Calculated properties

triclinic Hg$_2$SiSeS$_3$ [P1] was studied in PET-OMAD-S (machine-learned potential), where its E$_{form}$ equals -0.4 eV/atom.
tetragonal zircon BiVO4 [I41/amd] was studied in r2SCAN, where its E$_{form}$ equals -2.1 eV/atom.
Within PBEsol, MgZn6In [P-6m2] (remark: doubtful: the cell is unstable against strain in DFT) is found to have an elastic tensor component C$_{11}$ of 18.05 GPa, an elastic tensor component C$_{12}$ of 109.7 GPa, an elastic tensor component C$_{13}$ of 64.50 GPa, an elastic tensor component C$_{33}$ of 91.08 GPa and an elastic tensor component C$_{44}$ of 0.03 GPa.
Within AM05, trigonal Lu$_2$O$_2$Se [P$\bar{3}$m1] is found to have a volume of 16 Å³ per atom.
monoclinic lithium platinum oxide (Li$_2$PtO$_3$) [C2/m] (at p = 15 GPa) was studied in r2SCAN, where its static dielectric constant κ equals 12.
Within HSEsol, ScZr4 [I4/m] (remark: without LO-TO splitting) is found to have a top zone-centre optical mode of 211 cm⁻¹.
Within r2SCAN, tetragonal calcium copper indium sulfide (Ca$_2$CuInS$_4$) [I$\bar{4}$2m] is found to have an E$_{form}$ of -1.3 eV/atom.
orthorhombic niobium gold boride (Nb$_2$AuB$_2$) [Cmmm] was studied in r2SCAN, where its E$_{form}$ equals -0.6 eV/atom.
monoclinic intermetallic Ir$_2$Ag$_5$ [C2/m] was studied in PBEsol, where its average DOS within approximately ±0.2 eV of the Fermi level equals 0.851 states/eV per atom, its arithmetic mean of the Voigt and Reuss shear moduli equals 46.63 GPa, its VRH-averaged elastic modulus E equals 126.8 GPa, its ν$_H$ equals 0.360, its aggregate compressional wave velocity V$_P$ equals 3.941 km/s and its transverse wave speed c$_T$ in a polycrystalline solid equals 1.843 km/s.
Sr7CaP4 [R3m] was studied in HSE06 (remark: without LO-TO splitting), where its top zone-centre optical mode equals 266 cm⁻¹.
Within PBEsol, corundum V$_2$O$_3$ [R$\bar{3}$c] ((11$\bar{2}$0) plane strained biaxially by +2%, remaining dimensions unchanged) (remark: without LO-TO splitting) is found to have a top zone-centre optical mode of 582 cm⁻¹.
Within rVV10, monoclinic AgBS$_2$ [C2/c] ((001) plane strained biaxially by -3%, remaining dimensions unchanged) is found to have a calculated E$_g$ of 1.4 eV.
Within r2SCAN, Zn3SnSeTe3 [P4/mmm] is found to have a ρ$_{calc}$ of 6.495 g/cm³, a mean nearest-neighbour distance of 2.707 Å, a unit-cell edge length a of 4.145 Å, a c of 11.56 Å and an average nearest-neighbor distance at the 6-coordinate Zn site of 2.898 Å.
Within r2SCAN, tetragonal silver indium gallium sulfide (Ag$_2$InGaS$_4$) [I$\bar{4}$2m] is found to have a volume of 23 Å³ per atom.
Within HSE06, cubic cadmium copper silicide (CdCuSi) [F$\bar{4}$3m] is found to have a calculated E$_g$ of 0.0 eV.
tetragonal intermetallic Ti$_3$FeRh$_2$ [P4/mmm] was studied in r2SCAN, where its bulk modulus equals 204 GPa.
Within r2SCAN, GaAl2N2Sb [P21] is found to have a bulk modulus of 128 GPa.
Within PBEsol, trigonal In$_4$NP$_2$As [P3m1] is found to have a lowest zone-center optical phonon frequency (negative if imaginary) of 35.44 cm⁻¹.
Within MACE-MPA-0 (machine-learned potential), orthorhombic intermetallic Nb$_3$Cu$_2$AuZn$_6$ [Cmmm] is found to have an arithmetic mean of the Voigt and Reuss shear moduli of 52.11 GPa, a VRH-averaged elastic modulus E of 138.9 GPa, a highest zone-center phonon frequency of the computed cell of 217.3 cm⁻¹, an E$_{mix}$ (ref. NbCuZn$_2$ and NbAuZn$_2$, both P4/mmm) of -5.659 meV/atom, a ν$_H$ of 0.333 and an aggregate compressional wave velocity V$_P$ of 4.773 km/s.
Within SevenNet-l3i5+D3(BJ) (machine-learned potential), rhombohedral BaSb$_2$B$_2$O$_7$ [R32] is found to have a bulk modulus of 81 GPa.
Within PBEsol, cubic barium zirconium lead oxide (Ba$_4$Zr$_3$PbO$_{12}$) [Im$\bar{3}$m] (+0.8% uniaxial strain parallel to [111]) is found to have a lowest zone-center optical phonon frequency (negative if imaginary) of -41.70 cm⁻¹.
Within r2SCAN, HgTe [P3221] is found to have an elastic tensor component C$_{33}$ of 36.10 GPa, an elastic tensor component C$_{44}$ of 14.95 GPa, a ν$_H$ of 0.214, an aggregate compressional wave velocity V$_P$ of 1.803 km/s, a transverse wave speed c$_T$ in a polycrystalline solid of 1.087 km/s and a θ$_D$^el of 111.8 K. Measurements on HgTe (F-43m) find a Poisson's ratio of 0.344 (isotropic average of measured elastic constants), a longitudinal speed of sound of 2.76 km/s (298 K) and a Debye temperature of 147 K.
trigonal barium zinc fluoride (Ba$_2$ZnF$_6$) [P$\bar{3}$m1] was studied in DD-PBE0, where its calculated E$_g$ equals 10.8 eV.
Within r2SCAN, orthorhombic intermetallic RhCu$_2$Al$_4$ [Cmmm] (remark: without LO-TO splitting) is found to have a top zone-centre optical mode of 380 cm⁻¹.
Within SevenNet-l3i5 (machine-learned potential), orthorhombic intermetallic TaIrRhNi [Pmmm] is found to have an arithmetic mean of the Voigt and Reuss shear moduli of 74.27 GPa, a VRH-averaged elastic modulus E of 203.4 GPa, a ν$_H$ of 0.369, an aggregate compressional wave velocity V$_P$ of 4.798 km/s, a transverse wave speed c$_T$ in a polycrystalline solid of 2.186 km/s and a θ$_D$^el of 302.4 K.
tetragonal intermetallic ScCuAg [I4mm] was studied in BEEF-vdW, where its volume equals 18 Å³ per atom.
Within WC, tetragonal intermetallic WRu$_2$Ni [P4/mmm] (-2% uniaxial strain parallel to [001]) is found to have a calculated E$_g$ of 0.0 eV.
Within HSE06, HfGeO4 [I41/a] (+2.4% uniaxial strain along [100]) is found to have a calculated smallest direct gap of 6.120 eV.
rhombohedral PdCo$_3$GeSi$_3$ [R3] was studied in N12, where its average DOS within approximately ±0.2 eV of the Fermi level equals 0.433 states/eV per atom.
cubic intermetallic PtRhAl$_2$ [Fm$\bar{3}$m] was studied in TM, where its volume equals 14 Å³ per atom.
monoclinic tantalum tungsten zirconium carbide (TaWZr$_2$C$_4$) [P2/m] was studied in HISS+SOC, where its calculated E$_g$ equals 0.0 eV.
tetragonal potassium calcium bismuth arsenide (K$_2$Ca$_2$BiAs) [P4mm] was studied in r2SCAN, where its E$_{form}$ equals -0.9 eV/atom.